Within r²SCAN, Ti4O5 (space group I4/m) (wavelength: 633, thickness: 10) is found to have a ΔR between polarizations at 633 nm of 4 points.
Within r2SCAN+U, Gd3CuO6 (space group P-1) is found to have a shear modulus μ of 59 GPa and a modulus of elasticity in tension of 155 GPa.
Within HSE06, In$_2$Cu$_2$Se$_3$S (space group #5) is found to have a largest eigenvalue of the κ$_l$ tensor at room temperature (HSE06 + BTE) of 5.90 W/mK.
Within r2SCAN+rVV10, MoSeS (space group #164) is found to have a κ$_{ph}$,a (300 K, r2SCAN BTE) of 65.37 W/mK, a κ$_L$ along b at room temperature (r2SCAN, phonon BTE) of 65.37 W/mK, a lattice thermal conductivity along the c axis at room temperature (BTE, r2SCAN) of 1.69 W/mK, a thermal-conductivity-weighted median phonon mean free path at room temperature from r2SCAN BTE calculations of 131.7 nm, a directionally averaged lattice thermal conductivity κ$_l$ at room temperature for a monoisotopic composition (Peierls–Boltzmann equation, r2SCAN) of 49.69 W/mK and a four-phonon contribution to the total scattering rate of heat-carrying phonons at room temperature (BTE, r2SCAN) of 2.0 %.
Zn2TeSe (space group I-42d) was studied in a model fitted to full electron-phonon transport (PBEsol, on bands fitted to HSE06's), where its optimized power factor S²σ for electron doping (directional mean, model calibrated on full matrix elements) equals 6.5 μW/(cm K²).
V$_2$O$_5$ (space group #12) was studied in r2SCAN+rVV10, where its total magnetic moment per atom equals 0.00 μ_B/atom.
Within r²SCAN, the (111) surface of Ni$_6$SiAs (space group #63) (non-spin-polarized) is found to have a specific surface energy of 1.67 J/m^2.
Within r2SCAN+D4, Sb$_4$Se$_3$ (space group #62) is found to have a K$_0$ of 10 GPa.
V$_2$Ga$_4$O$_9$ (space group #12) (temperature: 300, mass of: V, mass: 10.0) was studied in Boltzmann equation in r2SCAN, with V's mass set to 10, where its average phonon linewidth-to-frequency ratio at room temperature from the r2SCAN Boltzmann transport equation with the mass of one element modified equals 1.24 %, its share of κ$_{lat}$ due to interband phonon tunnelling at room temperature (r2SCAN, Boltzmann equation, mass substitution on one element) equals 4.33 %, its four-phonon contribution to the total scattering rate of heat-carrying phonons at room temperature with one element's mass modified (BTE, r2SCAN) equals 4.5 % and its Λ$_{50}$ at room temperature (phonon BTE, r2SCAN, mass of one element changed) equals 108.8 nm.
K2NiF4-type Ca$_2$SiO$_4$ (space group #139) was studied in a fit to the RPA's screening (on r2SCAN's bands), where its screening parameter μ equals 1.52 Å⁻¹.
VPaO$_5$ (space group #57) was studied in r²SCAN, where its K$_0$ equals 157 GPa.
AgAl3As2Se2 (space group P-4m2) was studied in an optimally tuned hybrid (PBE-based, with a spin-orbit correction), where its offset of the lowest direct gap above the band gap, calculated with the optimally tuned hybrid equals 0.00 eV.
Within r²SCAN, HgGa4As4S (space group R3m) is found to have a κ$_L$ along the highest-κ direction at room temperature (r2SCAN, BTE) of 8.05 W/mK.
CuAu-ordered GaAlAs2 (space group P-4m2) was studied in r2SCAN+rVV10, where its κ$_L$ along the highest-κ direction at room temperature (r2SCAN, BTE) equals 45.30 W/mK.
The (10-14) surface of NiSnB$_2$O$_6$ (space group #148) was studied in r2SCAN+U, where its ionization potential equals 7.04 eV.
Pt$_2$CsSe$_3$ (space group #166) (temperature: 300, mass of: Cs, mass: 39.1) was studied in Boltzmann equation in the hybrid HSE06, with Cs's mass set to 39.1, where its proportion of lattice thermal conductivity due to interband phonon tunnelling at room temperature (Boltzmann transport, HSE06, modified mass for one element) equals 3.84 %, its HSE06-BTE ratio of four-phonon to total scattering for heat-conducting modes at room temperature, with the mass of one atomic species altered equals 11.8 %, its MFP above which phonons carry half of the heat at room temperature (HSE06 Boltzmann transport, mass of one element altered) equals 38.0 nm, its a-axis lattice thermal conductivity at room temperature (BTE, HSE06, atomic mass of one element modified) equals 3.81 W/mK, its κ$_L$ along b at room temperature (BTE, HSE06, one element's mass modified) equals 3.81 W/mK and its HSE06 phonon thermal conductivity in the c direction at room temperature from the Boltzmann transport equation with the mass of one atomic species changed equals 0.48 W/mK.
Zn$_2$MoO$_7$Te (space group #4) was studied in HSE06, where its calculated lowest direct bandgap equals 4.88 eV, its crystal density equals 4.82 g cm⁻³ and its decomposition energy (negative if stable) equals -11 meV atom⁻¹. Experiment gives it a density of 4.978 g/cm³ (monoclinic, from X-ray cell).
Within r²SCAN, Bi$_2$Ca$_3$Ge$_3$O$_{12}$ (space group #230) is found to have a κ$_{lat}$ along the highest-conductivity axis (T = 300 K, r²SCAN) of 1.59 W/mK.
GaCdEr (space group #189) was studied in r²SCAN, where its crystal density equals 9.06 g cm⁻³, its decomposition energy (negative if stable) equals -37 meV atom⁻¹ and its electronic density of states at the Fermi level N(E$_F$) equals 0.12 per eV per atom.
Within G0W0 with spin-orbit coupling, perovskite SnCaO$_3$ is found to have a calculated energy gap of 4.78 eV. Experimentally, it has a band gap of 4.4 eV (powder, diffuse reflectance).
Within r²SCAN, Ca2Ge3O8 (space group C2/m) is found to have a calculated lowest direct bandgap of 4.18 eV.
Within r²SCAN, LaGe (space group #63) is found to have a formation enthalpy of -0.93 eV/atom.
Within a thermal average over PBEsol's bands (fitted to HSE06's), Ca$_4$SrO$_5$ (space group #87) (carriers: electrons) is found to have an electron conductivity effective mass (HSE06) of 0.559 m_e.
Within r²SCAN, the (102) surface of AlCd$_2$AgSe$_4$ (space group #121) is found to have a specific surface energy of 0.41 J/m^2.